DFT results

1. orthorhombic TiV2Ga3 (No. 65), [010] axis strained uniaxially by -2.4%: r²SCAN volume 14 Å³ per atom
2. C54-titanium disilicide: GGA-PBEsol volume 14 Å³ per atom; vs observed: volume 14.14 Å³/atom (diffraction)
3. cubic Na2LiSb (No. 216): MACE-MPA-0+D3(BJ) (machine-learned potential) volume 22 Å³ per atom
4. orthorhombic HfWNb2C4 (No. 47): r²SCAN+SOC volume 11 Å³ per atom